Crystal	Symmetry	System	Functional	Remark	Result	experiment
CsNa₂SbSe₂S₂	#42	-	r²SCAN	-	average nearest-neighbor distance for sulfur atoms 2.345 Å	-
MnFeB2	Imm2	-	MACE-MPA-0 (machine-learned potential)	-	softest optical mode frequency at q = 0 (negative if unstable) 199.3 cm-1	-
EuIrGe₂	#166	-	WC	-	magnetization M 1.7 μB per atom	-
Cu₂HfBr₆	#148	-	OFR2	-	volume 26 Å³ per atom	-
BaAgSn	#129	-	SOGGA	-	DOS near E_F (about ±0.2 eV) 0.682 states/eV per atom	-
In₂Ni₂Te	#187	-	HSE06	-	DOS near E_F (about ±0.2 eV) 0.406 states/eV per atom; spin polarisation of the electronic states near the Fermi level -18.66 %; largest on-site spin moment 0.547 μ_B	-
InSiTe₃	#12	-	LDA	doubtful: it includes the strain energy of another functional's geometry	ΔE_f -0.2 eV/atom	-
MnP-type nickel germanide	-	+3% uniaxial strain parallel to [010]	HSE06	-	DOS near E_F (about ±0.2 eV) 0.193 states/eV per atom; σ_uniaxial (tensile > 0) 3.847 GPa	-
cubic spinel Zn2GeO4	Fd-3m	-	rigid-ion Morse (force field)	-	volume 10 Å³ per atom	Zn2GeO4 (R-3): volume 13.41 Å³/atom (diffraction)
KCoO₂	#129	-	AK13	not the ground state	calculated E_gap 0.7 eV	-
TaMnTe₄	#10	-	N12	-	DOS near E_F (about ±0.2 eV) 0.680 states/eV per atom; spin polarisation of the electronic states near the Fermi level -0.24 %; largest on-site spin moment 3.196 μ_B	-
Y₂SbAs	#123	-	r²SCAN	-	bulk modulus K 71 GPa	-
ZnCd₃SeTe₃	#160	-	SevenNet-0 (machine-learned potential)	-	bulk modulus K 34 GPa	-
SrPbHgO2ICl	Cm	-	GGA-PBEsol	-	bulk modulus K 29 GPa	-
MgSe (magnesium selenide)	#160	+3% axial strain along [1-100] at fixed cross-section	r²SCAN	-	nearest-neighbor distance averaged over all atoms 2.597 Å; shortest Se–X distance (X in the first shell) 2.595 Å; longest Se–neighbour distance in the first coordination sphere 2.616 Å	-
Cs₃K₂AuSb₂	#166	-	GGA-PBEsol	-	volume 40 Å³ per atom	-